At the DFT (PBEsol) level, O9ReW2 (P-3m1, No. 164) ((0001) plane strained biaxially by +2.4%, remaining dimensions unchanged) shows a mean nearest-neighbour distance of 1.915 Å, a d_min(O–first shell) of 1.908 Å and a longest O–neighbour distance in the first coordination sphere of 1.950 Å.
According to DFT (PBE), Al3O6Y (R3, No. 146) has an enthalpy of formation of -3.05 eV per atom.
At the MACE-MPA-0 (machine-learned potential) level, CoPt2Si6 (Immm, No. 71) shows a bulk modulus of 150 GPa.
According to DFT (PBEsol), a nanosheet of gallium telluride (in-plane εxx = εyy = +0.75%) has a conduction band minimum below the vacuum level of 3.85 eV.
At the DFT (PBE) level, Hf2CN (P4/mmm) shows an average volume per atom of 12.1 A^3/atom.
At the GFN1-xTB (tight binding) level, GeSi (Amm2, No. 38) (+1.2% (100) biaxial strain) shows a lowest zone-center optical phonon frequency (negative if imaginary) of 62.47 cm-1.
At the PET-OMAD-S (machine-learned potential) level, titanium dioxide (P3_221, No. 154) (+1.6% (0001) biaxial strain) shows an average volume per atom of 19.8 A^3/atom. As measured, unstrained TiO2 (P42/mnm) has a volume of 10.41 Å³/atom (diffraction).
According to DFT (PBEsol), AlGaN2 (R-3m, No. 166) (+2% (0001) biaxial strain) has a strain along the (0001) plane normal of -0.512 %.
At the DFT (r2SCAN) level, KLaO6Zr2 (I-42m, No. 121) (-1.2% (001) biaxial strain) shows an average volume per atom of 13.7 A^3/atom.
According to DFT (PBEsol), PbCdSeTe (Amm2) has a calculated density of 7.620 g cm⁻³, a mean nearest-neighbour distance of 2.829 Å, an a-axis lattice constant of 5.875 Å, a cell parameter along the b axis of 6.150 Å, a unit-cell parameter c of 6.348 Å and an average Pb-site bond length (5 nearest neighbors) of 3.026 Å.
At the revTPSS level, ScPb2TaO6 (Pmm2) (-2% biaxial strain in the (001) plane) shows a calculated minimum direct energy gap of 2.616 eV.
At the PET-OMat-S (machine-learned potential) level, titanium carbide (P6_3mc, No. 186) shows an average volume per atom of 12.0 A^3/atom. In the lab, TiC (Fm-3m) shows a volume of 10.13 Å³/atom (diffraction).
According to DFT (PBE), hexagonal cadmium telluride (P6_3mc, No. 186) (uniaxial [1-100] strain of +1.5%, laterally clamped) (remark: without LO-TO splitting) has an ω_max(Γ) of 136 cm-1. Measurements on unstrained CdTe (F-43m) find a highest zone-centre phonon of 141 cm⁻¹ (Raman scattering).
At the SevenNet-l3i5 (machine-learned potential) level, scheelite-type zirconium germanate (uniaxial [001] strain of +2.25%) shows a ΔE vs. the undeformed cell of 3.395 meV atom⁻¹ and an applied uniaxial stress (σ > 0 for tension) of 4.370 GPa.
According to DFT (PBEsol), ClIn2PPd3 (R3m, No. 160) (external pressure of 5 GPa) has a volumetric strain of -5.101 %.
According to PET-OMAD-S (machine-learned potential), HgTe2Zn (R3m, No. 160) (+1% (0001) biaxial strain) has an average volume per atom of 31.6 A^3/atom.
According to HSE06@PBE, SnSi5Ge6 (Pm) (+0.8% uniaxial strain along [100]) has a calculated minimum direct energy gap of 0.863 eV.
According to DFT (PBE), Co4Nb4Si7 (I4/mmm) has an a-axis lattice constant of 12.58 Å and a unit-cell parameter c of 4.993 Å. As measured, it has a = 12.557, c = 4.981 Å (Co4Zr4Ge7 type).
At the DFT (r2SCAN) level, Ge2SeTe (Cm, No. 8) (under +2.4% shear between [100] and [010]) (remark: doubtful: a label or description may not fit the structure that was computed) shows a ΔE vs. the undeformed cell of 0.752 meV atom⁻¹ and a tangential stress of 0.337 GPa.
According to DFT (PBEsol), AlN2Sc (P3m1, No. 156) (external pressure of 20 GPa) has a direction-averaged hole mass mh (harmonic mean) of 0.408 m₀.
At the PET-OMAD-S (machine-learned potential) level, barium titanate (Amm2, No. 38) (+2% (100) biaxial strain) shows an average volume per atom of 13.1 A^3/atom. When unstrained BaTiO3 (Amm2) is measured, the volume is 12.87 Å³/atom (diffraction).
According to rSCAN, C2PbSi (Pmm2, No. 25) has an electronic DOS in a window of about ±0.2 eV centered on the Fermi energy of 0.318 states/eV per atom and a ⟨vF⟩ of 7.480 10⁵ m/s.
According to DFT (r2SCAN), LaNO2Ti (I2_12_12_1, No. 24) has an a-axis lattice constant of 5.615 Å, a cell parameter along the b axis of 5.631 Å, a unit-cell parameter c of 7.784 Å, a calculated density of 6.282 g cm⁻³ and a mean nearest-neighbour distance of 2.079 Å.
At the PET-OMat-S (machine-learned potential) level, Al2PSb (R-3m, No. 166) (remark: without LO-TO splitting) shows an ω_max(Γ) of 321 cm-1.
According to PBE+U, Gd3In4Si (I4/mcm, No. 140) has an enthalpy of formation of -0.47 eV per atom.
According to SevenNet-l3i5 (machine-learned potential), Ge4Si (Imma, No. 74) ((010) plane strained biaxially by -3%, remaining dimensions unchanged) has a ΔE vs. the undeformed cell of 23.10 meV atom⁻¹ and an average in-plane stress (tensile positive) of -5.795 GPa.
According to DFT (PBEsol), GaInSb2 (R-3m, No. 166) has an enthalpy of formation of 0.02 eV per atom.
At the PET-OMAD-S (machine-learned potential) level, In2Ga2As3P (P3m1) (+1% biaxial strain in the (10-10) plane) shows an average volume per atom of 25.1 A^3/atom.
At the DFT (PBE) level, Ge6PbSi5 (P3m1, No. 156) (uniaxial [0001] strain of +2%) shows an average Poisson strain of -0.423 %.
At the DFT (LDA) level, Mo2N6TaW3 (P3m1, No. 156) shows an electronic DOS in a window of about ±0.4 eV centered on the Fermi energy of 0.505 states/eV per atom.
At the PET-OMAD-S (machine-learned potential) level, IrNb2Si4Zr (Pm, No. 6) shows an enthalpy of formation of -0.64 eV per atom.
At the rev-vdW-DF2 level, L12 FeNi3 shows a net magnetization of 1.16 Bohr magnetons per atom. When FeNi3 (Pm-3m) is measured, the saturation moment per atom is 1.2 μB (Cu3Au type, ordered, approximate).